DFT results

r²SCAN run on MgTa2O6 (Cmmm) finished: formation energy from the elements = -3.08 eV atom⁻¹
GGA-PBE run on TiS2 (P-3m1, no. 164) finished: formation energy from the elements = -1.30 eV atom⁻¹ [experiment: formation enthalpy -407 kJ/mol (powder, thermochemical tables of Kubaschewski et al.)]
r²SCAN run on SrBaSi2O6 (P2_1, no. 4) finished: formation energy from the elements = -3.23 eV atom⁻¹
r²SCAN+rVV10 run on Cu3LiSe3 (R-3, no. 148) finished: formation energy from the elements = -0.42 eV atom⁻¹